Q: What does vdW-DF-cx give for TaMoSi (Pnma) (remark: doubtful: it includes the strain energy of another functional's geometry)?
A: The formation energy is -0.46 eV per atom.

Q: What does r²SCAN give for BaAs3 (C2/m) (+1% uniaxial strain along [001])?
A: The lattice constant a is 10.20 Å, the lattice constant b is 7.823 Å, the lattice constant c is 6.160 Å, the density is 5.333 g/cm³, the mean distance to the nearest neighbour is 2.661 Å and the shortest distance from Ba to its first shell of neighbours is 3.280 Å.
Measurements on BaAs3 (C2/m) find a = 10.162 Å (quoted crystal data, on the paper's own axes).